Calculated properties

SiO2 (No. 14), (001) face, 4.1 Å film / non-SCC DFTB (tight binding) / surface energy γ 0.68 J m-2 [lab value: SiO2 (phase not stated): mean surface energy = 0.287 J/m²]
La2YNi2B2N3 (I4/mmm), S substituting for N (next to 1 B), 1 in 15 / r²SCAN / a-axis lattice constant 3.712 Å / cell parameter along the c axis 19.77 Å / mean distance between the dopant and the closest atom 1.926 Å / relative change in volume per atom 1.960 %
TiSn2O4 (No. 135), Te atom occupying a Ti lattice site (Te_Ti), 1 in 4 / r²SCAN (remark: doubtful: it includes the strain energy of another functional's geometry) / ΔE_sub 7.86 eV
Mg4AgIn5 (P4/mmm), (110) surface, 6.8 Å film / r²SCAN / surface energy γ 0.64 J m-2
Ag3Zn4 (No. 139) / GGA-PBEsol (remark: doubtful: it relaxed to a cell whose proportions differ from the given one's by over 8%) / calculated band gap Eg 0.00 eV
zinc-blende CdSe (F-43m), (110) surface, 8.6 Å film / PBE0@PBE / ionization potential 6.67 eV [lab value: CdSe (wurtzite, P63mc): ionisation energy = 6.62 eV ((110) face, photothreshold)]
Ba5In4S7Te4 (Imm2), Sr substituting for Ba (site 1 of 3), 20% Sr / HSE / calculated maximum gap around the Fermi energy 2.114 eV / calculated HOMO-LUMO energy gap ΔEHL 2.114 eV [lab value: undoped Ba5In4S7Te4 (Imm2): band gap = 2.13 eV (optical absorption edge)]
InLaPo2 (No. 38), (010) face, 8.9 Å film / vdW-DF / calculated band gap Eg 0.87 eV
Ta3NbV2C3 (Cm), neutral C vacancy (next to 2 Nb, 3 Ta and 1 V), 27-atom cell / HISS / mean density of states in a window of roughly ±0.4 eV centred on EF 0.298 states/eV per atom
Hf3Ir2RhAl3 (P-62m), (10-10) surface, 18.6 Å film / HSE / calculated band gap Eg 0.00 eV
CsHSe (No. 160) / HSE / a-axis lattice constant 5.694 Å / cell parameter along the c axis 11.28 Å
ScGa2CrO6 (R3) / GGA-PBEsol / incompressibility 206 GPa